According to GLLB-SC, Ta$_2$ScYO$_8$ in P2, no. 3 ((001)-plane biaxial strain: -0.8%) has a m$_h$* (harmonic average over directions) of 3.134 m_e. According to PBE+D3(BJ), WMoO4 in P-6m2 (-2% biaxial strain in the (0001) plane) has a m$_h$* (harmonic average over directions) of 0.531 m_e and an average in-plane stress (σ$_{xx}$ + σ$_{yy}$)/2 (tensile > 0) of -14.60 GPa. At the DFT-PBEsol level, PdSeS in P21/c (-1.6% biaxial strain in the (010) plane) (remark: doubtful: the gap is so narrow that the bands may be inverted) shows a m$_h$* (harmonic average over directions) of 0.703 m_e. At the revPBE level, AlGa$_5$P$_6$ in Cm, no. 8 shows a m$_h$* (harmonic average over directions) of 0.266 m_e. At the PBE+D3(BJ) level, InGa2P3 in I-4m2 (+4.5% shear strain between [100] and [001]) shows a m$_h$* (harmonic average over directions) of 0.210 m_e. At the MS2 level, 3R-tungsten disulfide ((0001)-plane biaxial strain: -1.2%) shows a m$_h$* (harmonic average over directions) of 0.678 m_e. In the lab, WS2 (single layer, P63/mmc) shows a hole mass of 0.39 m_e (monolayer, film, 300 K, parabolic fit of ARPES bands). At the DFT-PBEsol level, ZrPCl in P$\bar{4}$m2, no. 115 (at p = 0.5 GPa) shows a m$_h$* (harmonic average over directions) of 0.891 m_e. According to DFT-PBEsol, Sn2F3I in Cmcm (+1% uniaxial strain along [100]) has a m$_h$* (harmonic average over directions) of 0.584 m_e, a total energy per atom referenced to zero strain of 0.285 meV/atom and a uniaxial stress σ (positive in tension) of 0.645 GPa. At the PBE+D3(BJ) level, Cd$_3$SSe$_2$ in R3, no. 146 ((0001)-plane biaxial strain: +2%) shows a m$_h$* (harmonic average over directions) of 0.203 m_e. According to PBE+D3, AlGaInAs$_3$ in Cm, no. 8 has a m$_h$* (harmonic average over directions) of 0.077 m_e. At the DFT-PBEsol level, AlGa$_2$InO$_6$ in R3, no. 146 shows a m$_h$* (harmonic average over directions) of 1.692 m_e. According to GFN1-xTB (tight binding), 33R-silicon carbide (uniaxially strained by -3% along [1$\bar{1}$00]) has a m$_h$* (harmonic average over directions) of 1.025 m_e. Measurements on unstrained SiC (4H, P63mc) find a hole mass of 1 m_e (300 K). At the mBJ level, AlIn$_3$N$_4$ in Pm, no. 6 (uniaxially strained by +1% along [100]) shows a m$_h$* (harmonic average over directions) of 0.470 m_e. According to MS2, FeS2 in Pnnm (on the lattice of FeSe2) has a m$_h$* (harmonic average over directions) of 1.428 m_e. At the PBE+U level, KLaZr2O6 in Pmm2 (remark: doubtful) shows a m$_h$* (harmonic average over directions) of 2.056 m_e. At the DFT-PBE level, MgGeSb$_2$ in Pna2$_1$, no. 33 ((001)-plane biaxial strain: -1%) shows a m$_h$* (harmonic average over directions) of 0.104 m_e. At the DFT-r2SCAN level, a nanosheet of Ge$_2$PBr (in-plane strain: -2%, biaxial) shows a m$_h$* (harmonic average over directions) of 0.231 m_e. At the DFT-PBE level, AlInO$_3$ in R3m, no. 160 (remark: doubtful) shows a m$_h$* (harmonic average over directions) of 1.518 m_e. According to DFT-PBE, AlGaInN$_3$ in Imm2, no. 44 ((001) in-plane biaxial strain of +3.6%, no out-of-plane cell relaxation) has a m$_h$* (harmonic average over directions) of 0.277 m_e, a total energy per atom referenced to zero strain of 33.17 meV/atom and an average in-plane stress (σ$_{xx}$ + σ$_{yy}$)/2 (tensile > 0) of 10.70 GPa. According to DFT (LDA), YGa2N3 in C2/c has a m$_h$* (harmonic average over directions) of 0.410 m_e. At the vdW-DF2 level, GeSi$_2$O$_6$ in C2, no. 5 (remark: doubtful) shows a m$_h$* (harmonic average over directions) of 3.443 m_e. According to DFT-r2SCAN, Bi$_7$Cs$_3$Se$_{12}$ in Cm, no. 8 has a m$_h$* (harmonic average over directions) of 0.318 m_e. At the rev-vdW-DF2 level, Sn2Ge2SSe3 in Pm (+2.4% biaxial strain in the (001) plane) shows a m$_h$* (harmonic average over directions) of 0.295 m_e, a total energy per atom referenced to zero strain of 6.298 meV/atom and an average in-plane stress (σ$_{xx}$ + σ$_{yy}$)/2 (tensile > 0) of 1.653 GPa. According to SCAN, AlAuAsI in R3m, no. 160 has a m$_h$* (harmonic average over directions) of 0.297 m_e. At the LAK level, Al₂LaO₆Y in P2₁/c, no. 14 (fixed YLuAl₂O₆ cell) shows a m$_h$* (harmonic average over directions) of 1.548 m_e. According to mBJ, Ti$_2$PbSrO$_6$ in P4/mmm, no. 123 ((001)-plane biaxial strain: +1.5%) (remark: doubtful) has a m$_h$* (harmonic average over directions) of 1.891 m_e. At the PBE+D3(BJ) level, HfSn3S2Se6 in P3m1 (+1.6% biaxial strain in the (0001) plane, other dimensions held) (remark: doubtful) shows a m$_h$* (harmonic average over directions) of 0.565 m_e. At the DFT-PBE level, Al$_2$PAs in P2$_1$3, no. 198 shows a m$_h$* (harmonic average over directions) of 0.209 m_e, a Voigt–Reuss–Hill shear modulus of 46.11 GPa, a Hill Young's modulus E$_H$ of 113.9 GPa, a second-order elastic constant C$_{11}$ of 130.8 GPa and a second-order elastic constant C$_{12}$ of 42.11 GPa. At the rVV10 level, ZrPtS4 in C2/m shows a m$_h$* (harmonic average over directions) of 0.854 m_e. According to WC, cubic barium titanate in Pm$\bar{3}$m, no. 221 (+4.5% [001] uniaxial strain, lateral dimensions fixed) (remark: doubtful) has a m$_h$* (harmonic average over directions) of 1.225 m_e. At the DFT-PBEsol level, SnZrBa$_2$O$_6$ in P4/mmm, no. 123 ((001)-plane biaxial strain: +2.4%) (remark: doubtful) shows a m$_h$* (harmonic average over directions) of 1.189 m_e. According to DFT (LDA), AlScIn$_2$O$_6$ in Cm, no. 8 (uniaxially strained by -2% along [100]) has a m$_h$* (harmonic average over directions) of 2.573 m_e.